First-principles data

* zinc-blende ZnSe in F-43m: r2SCAN hole mass in the heaviest direction 0.65 mₑ, density-of-states mass of the holes 1.97 mₑ, holes' distance to the next band at their edge 0.00 eV, holes' least distance to the next band, among the states near their edge 0.00 eV [measured: hole mass 0.6 m_e (zincblende, 300 K)]
* In2GaP3 in Imm2, gap: name G₀W₀ from r²SCAN gap 1.662 direct_gap 1.662, wavelength: 589: r2SCAN absorption coefficient at 589 nm 3.44 per μm, calculated Kane energy of the transition across the least direct gap 4.24 eV
* B3 BeTe, nitrogen-for-tellurium substitution (N_Te): HSE06's form, relaxed defect's donor level in the relaxed hybrid, below the conduction-band bottom 3.30 eV
* KPdF3 in R-3c: r2SCAN density 4.41 g/cm³, energy above competing phases -25 meV/atom, cohesive energy 3.64 eV/atom [measured: KPdF3 (orthorhombic, GdFeO3 type, Pnma): density 4.4 g/cm³ (calculated from X-ray cell)]
* GaAl3N4 in I-42m: r2SCAN density 4.03 g/cm³, energy above competing phases 19 meV/atom, cohesive energy 5.46 eV/atom
* MgZn2O3 in R3m: QSGW with the vertex band gap by QSGW with the vertex 4.59 eV, least direct gap by QSGW with the vertex 4.59 eV [measured: MgZn2O3 (alloy, P63mc): band gap 3.99 eV (film, optical transmission)]
* EuO in Fm-3m: r2SCAN formation energy -3.03 eV per atom [measured: formation enthalpy -607.1 kJ/mol, or -3.146 eV/atom (powder, 298 K, solution microcalorimetry in HCl)]
* Mg3ZnO4 in Pm-3m, density: 18, kelvin: 300, masses: electron 0.3 hole 6.54: py-sc-fermi log10 of the free holes per cm³ at 300 K 16.6
* MgZnS2 in R3m: r2SCAN net magnetic moment 0.00 μB per atom
* GaSb-I: an eight-band fit to r2SCAN with spin-orbit coupling effective Kane energy in the fit to r2SCAN's bands 18.30 eV, mass of the lowest empty band at Γ in the fit to r2SCAN's bands 0.021 m₀, heavy holes' mass along [100] in the fit to r2SCAN's bands 0.24 m₀
* wurtzite ZnS in P63mc: r2SCAN energy to dissolve one formula unit of the magnesium compound in the host 150 meV per formula unit, energy to dissolve one formula unit of the host in the rock-salt magnesium compound 710 meV per formula unit, energy of the random half-and-half alloy on the host's lattice, above the two compounds 49 meV per formula unit
* RbNbO3 in P4mm: r2SCAN formation energy -2.71 eV per atom
* 3C-AlN: r2SCAN density 3.26 g/cm³, energy above competing phases 24 meV/atom, cohesive energy 5.80 eV/atom [measured: AlN (P63mc): cohesive energy 5.76 eV per atom (heats of formation); AlN (phase not stated): density 3.26 g/cm³ (298 K, hexagonal)]
* LiEuN in P42/mmc, low: 30, high: 60, field: 5: HSE06 temperature of the largest entropy change 88 K
* GaAlN2 in P3m1, start: r²SCAN: G0W0 from r2SCAN least direct gap by G0W0 from r2SCAN 4.70 eV, excess of the least direct gap over the band gap by G0W0 from r2SCAN 0.00 eV
* In3GaP4 in P-43m, start: r²SCAN: GW (G0W0 from r2SCAN) calculated band gap 1.64 eV [measured: In0.75Ga0.25P (P63mc): band gap 1.6 eV (nanostructure, 10 K, photoluminescence assigned to band-to-band emission)]
* Ga4As3P in P-43m: r2SCAN calculated least direct gap 1.28 eV [measured: Ga4As3P (alloy, F-43m): band gap 1.72 eV (film, photoluminescence)]
* zincite (ZnO): r2SCAN electron mass in the lightest direction 0.20 mₑ, electron mass in the heaviest direction 0.21 mₑ, density-of-states mass of the electrons 0.20 mₑ, electrons' distance to the next band at their edge 4.65 eV, electrons' least distance to the next band, among the states near their edge 4.51 eV, hole mass in the lightest direction 1.63 mₑ [measured: electron mass 0.24 mₑ, hole mass 0.59 m_e (wurtzite, single value)]
* Zn3BeTe4 in P-43m, nitrogen-for-tellurium substitution (N_Te): r2SCAN, against HSE06's band edges defect's donor level, below the conduction-band bottom 2.72 eV, defect's acceptor level, above the valence-band top 0.09 eV, defect's deepest level, from the nearer band edge 0.09 eV
* LiMnSiO4 in P212121, element: Li: PBEsol with each end's own U and V mean voltage for removing all the Li, by PBEsol+U+V 5.05 V
* face-centered cubic Pb, mu star: 0.09: isotropic Eliashberg theory in r2SCAN superconducting temperature by isotropic Eliashberg theory in r2SCAN 8.1 K, superconducting gap in r2SCAN 1.63 meV [measured: superconducting temperature 7.196 K (zero magnetic field)]
* KNa2Bi in Fm-3m: PBE0 band gap by PBE0 1.05 eV
* cubic SrMoO3: r2SCAN volume 12.7 Å³ per atom
* monoclinic Ga2O3, start: r²SCAN: GW (G0W0 from r2SCAN) calculated band gap 4.88 eV [measured: band gap 4.6 eV (beta, monoclinic, powder, 300 K, diffuse reflectance)]
* POCl2F in P21/c: r2SCAN+rVV10 formation energy -1.73 eV per atom
* rock-salt EuS in Fm-3m, U: 6.6: r2SCAN+U volume in r2SCAN+U 26.76 Å³ per atom, coupling of the nearest spins in r2SCAN+U (positive if ferromagnetic) 0.730 meV, sum of one spin's couplings in r2SCAN+U 4.8 meV, Curie-Weiss temperature in r2SCAN+U 24 K [measured: volume 26.58 Å³/atom (diffraction), Curie-Weiss temperature 19 K]
* La2MnPdO6 in P21/c: r2SCAN (remark: the magnetic order is undecided) largest atomic moment 2.62 μB, magnetisation 0.00 T, lead of parallel spins over the best other order -1 meV per magnetic atom
* rhombohedral double perovskite La2NiMnO6: r2SCAN calculated band gap 1.66 eV [measured: La2NiMnO6 (P21/c): band gap 1.4 eV]
* β-Sn in I41/amd, mu star: 0.09: linear response in PBEsol electron-phonon coupling λ 0.76 [measured: electron–phonon coupling constant 0.72 (tunnelling)]
* SiF4 in I-43m: r2SCAN+rVV10 calculated band gap 8.80 eV
* cubic SrVO3 in Pm-3m: r2SCAN net magnetic moment 0.20 μB per atom
* cubic perovskite SrNbO3 in Pm-3m, wavelength: 1064: PBEsol bands without spin free electrons' plasma energy from the bands 4.81 eV, plasma edge from the bands 2.15 eV, ε1 at 1064 nm from the bands -12.9, ε2 at 1064 nm from the bands 1.6